First-principles data

Task: estimate the a learned potential, harmonic, on a structure that the potential relaxed and DFT didn't result for CsKSr2Cl6 in Immm.
Answer: MLIP-predicted lowest ω_opt(Γ) (< 0 if imaginary) -44 1/cm, MLIP highest zone-center phonon frequency without the non-analytical correction 249 1/cm, lowest phonon frequency at cell-doubling wavevectors from a machine-learning potential (negative if imaginary) -40 1/cm, MLIP minimum phonon frequency ω_min (negative if imaginary, otherwise 0) -44 1/cm and maximum phonon frequency (machine-learning potential) 282 1/cm

Task: estimate the DFT (PBE) result for RbGaTe2 in #140.
Answer: calculated direct band gap 1.10 eV

Q: What does DFT (PBE) give for Cs2Sc2SnS6 in #162?
A: The ρ is 3.54 g/cm^3, the energy relative to competing phases is 40 meV per atom and the crystal binding energy relative to isolated atoms is 4.21 eV atom⁻¹.

Task: estimate the r2SCAN+rVV10 result for NaAuF4 in #140.
Answer: compression modulus 45 GPa

Task: estimate the DFT (r2SCAN) result for Ho2NiPt7 in #123.
Answer: first-step gravimetric O2 capacity 0.5 %

Q: What does DFT (PBE) give for TaNbB2 in I41md?
A: The net spin moment is 0.00 Bohr magnetons per atom.

Task: estimate the DFT (r2SCAN) result for K2Li4Te3 in #62.
Answer: cell volume per atom 27.9 A^3/atom

Q: What does PBEsol+DMFT at 600 K, paramagnetic give for CrNbVO6 in #102 (double counting: following, kelvin: 600)?
A: The E_g (DMFT, paramagnetic) is 1.0 eV, the maximum persistent local magnetic moment along one axis in the paramagnetic state (DMFT) is 2.9 μB and the largest single-axis instantaneous local moment from dynamical mean-field theory is 3.07 μB.

Q: What does r2SCAN with spin-orbit coupling in second variation give for FeAuF4 in Pmna?
A: The orbital magnetic moment of the most magnetic atom (r2SCAN) is 0.015 μB.

Task: estimate the r2SCAN+rVV10 result for ClF3 in P1.
Answer: net spin moment 0.00 Bohr magnetons per atom

Task: estimate the hybrid DFT (HSE06) result for Li3Lu3W2O12 in Ia-3d.
Answer: net spin moment 0.00 Bohr magnetons per atom

In experiments on Ca2Fe2O5 (Pnma), the density is 4 g/cm³.
Q: What does DFT (r2SCAN) give for Ca2Fe2O5 in #26?
A: The ρ is 3.98 g/cm^3, the energy relative to competing phases is 14 meV per atom and the crystal binding energy relative to isolated atoms is 5.49 eV atom⁻¹.

Q: What does DFT (r2SCAN) give for K2PH2 in #8?
A: The ρ is 1.48 g/cm^3 and the crystal binding energy relative to isolated atoms is 2.27 eV atom⁻¹.

Q: What does r2SCAN+U+rVV10 give for KMnCl4 in #2?
A: The ρ is 2.55 g/cm^3 and the energy relative to competing phases is 36 meV per atom.

Task: estimate the PBEsol+U+V (U and V by linear response) result for CaNiF5 in C2/c (element: Ni).
Answer: maximum atomic moment m_max within PBEsol+U+V 0.86 μB

When Y2CH2 (P-3m1) is measured, the volume is 13.88 Å³/atom (diffraction).
Task: estimate the DFT (PBE) result for Y2CH2 in #164.
Answer: cell volume per atom 14.0 A^3/atom